Simulation summary

* SrSiN2 (P21/c): hybrid DFT (HSE06) calculated VBM–CBM gap 4.08 eV; vs expt.: optical gap = 4.2 eV (roughly, at an unstated temperature)
* La2Mn2I (P6_3/mmc, No. 194): DFT-PBE largest site-resolved magnetic moment 1.82 μ_B, saturation magnetization 0.00 T, magnitude of the spin polarization at the Fermi level 0.0 %, energy change from FM to the most stable non-FM ordering -38 meV per magnetic atom
* CrVN2 (P4/mmm, No. 123): DFT (r2SCAN) formation enthalpy -1.02 eV per atom
* LiCrTcO4 (Imm2, No. 44): r2SCAN+U calculated min. direct gap 1.81 eV
* LiVMoO6 (Immm, No. 71): DFT-PBE total magnetic moment per atom 0.00 μ_B/atom
* Ruddlesden-Popper Ba2PbO4: hybrid DFT (HSE06) calculated VBM–CBM gap 2.54 eV; vs expt.: band gap = 1.7 eV (tetragonal, powder)
* Cs2P4S11 (C2): r2SCAN+rVV10 energy above the convex hull of competing phases 1 meV per atom
* YbZn2As2 (P-3m1, No. 164): DFT (r2SCAN) ρ 7.39 g/cm3, energy above the convex hull of competing phases -63 meV per atom, E_coh 2.94 eV per atom, DOS at E_F 0.14 per eV per atom
* Rb2AuRhBr6 (Fm-3m, No. 225): HSEsol calculated VBM–CBM gap 0.43 eV
* HgGa4Sb4Se (R3m, No. 160): hybrid DFT (HSE06) calculated VBM–CBM gap 0.46 eV
* Cu3Ti2F14 (P-1, No. 2): r2SCAN+U (remark: the magnetic order is undecided) total magnetic moment per atom 0.05 μ_B/atom
* α-NaAlO2 (R-3m): r2SCAN, of the electrons alone n 1.669, n_max − n_min 0.057; vs expt.: NaAlO2 (Pna21): refractive index = 1.566 (at 589 nm)
* KLaCo2O5 (P4/mmm, No. 123): r2SCAN+U volume per atom 13.0 Å3/atom
* PuF4 (Fmm2, No. 42): DFT (r2SCAN) largest site-resolved magnetic moment 3.57 μ_B, saturation magnetization 0.69 T, energy change from FM to the most stable non-FM ordering 3 meV per magnetic atom
* TlI2 (P-3m1): r2SCAN+rVV10 calculated VBM–CBM gap 0.00 eV
* BiAs (Fm-3m): DFT-PBE volume per atom 27.4 Å3/atom
* RbLiSiP2 (Cccm, No. 66): r2SCAN+rVV10 volume per atom 22.7 Å3/atom
* MnSeO3 (R3c, No. 161): r2SCAN+U volume per atom 12.8 Å3/atom; vs expt.: MnSeO3 (P21/c): volume = 14.76 Å³/atom (293 K, diffraction)
* SmZnBi3 (Pm-3m, No. 221): r2SCAN+rVV10 formation enthalpy 0.09 eV per atom
* Ti2AlB6 (P6/mmm, No. 191): DFT-PBE formation enthalpy -0.69 eV per atom
* BiMn7O12 (Im-3, No. 204): PBEsol+DMFT at 600 K share of the density of states projected onto magnetic ions at the poorer gap edge in dynamical mean-field theory (0 if there is no gap or a wide band sets it) 0.0 %, DMFT lasting moment m averaged over the Mn sites 3.9 μ_B
* TiReFeAl (F-43m): DFT (r2SCAN) formation enthalpy -0.24 eV per atom
* BaI2 (P-3m1, No. 164): DFT (r2SCAN) ρ 3.95 g/cm3, E_coh 3.54 eV per atom; vs expt.: BaI2 (Pnma): density = 5.15 g/cm³ (printed as specific gravity), cohesive energy = 237 kcal/mol, or 3.426 eV per atom
* AcB2Cl (Immm): r2SCAN+rVV10 ρ 6.52 g/cm3, E_coh 5.70 eV per atom, DOS at E_F 0.081 per eV per atom
* Pt2ZrIn (Fm-3m, No. 225): DFT-PBE total magnetic moment per atom 0.00 μ_B/atom
* tapiolite FeTa2O6: DFT (r2SCAN) total magnetic moment per atom 0.00 μ_B/atom
* MnO (Pmmn), transition: Néel: r2SCAN+U fit to orders, Monte Carlo Néel point from a spin-model fit to magnetic orders 201 K; vs expt.: MnO (rock-salt, Fm-3m): Néel temperature = 116 K (neutron diffraction)
* GdO(OH) (Pmn21), compare: structure: DFT-PBEsol V_PBEsol 11.11 Å3/atom, energy of formation ΔE_f (GGA-PBEsol) -2.635 eV per atom, maximum local magnetic moment (PBEsol) 6.79 μ_B
* Tl3SbS3 (R3m, No. 160): G0W0 with spin-orbit coupling calculated VBM–CBM gap 1.08 eV; vs expt.: band gap = 1.78 eV (optical spectroscopy)
* TcIrGa4 (F222): hybrid DFT (HSE06) calculated VBM–CBM gap 1.14 eV
* Ag6ZrF14 (C2/m): DD-r2SCANH with spin-orbit coupling calculated VBM–CBM gap 1.32 eV
* VRuPt (I4_1/amd, No. 141): DFT (r2SCAN) formation enthalpy -0.45 eV per atom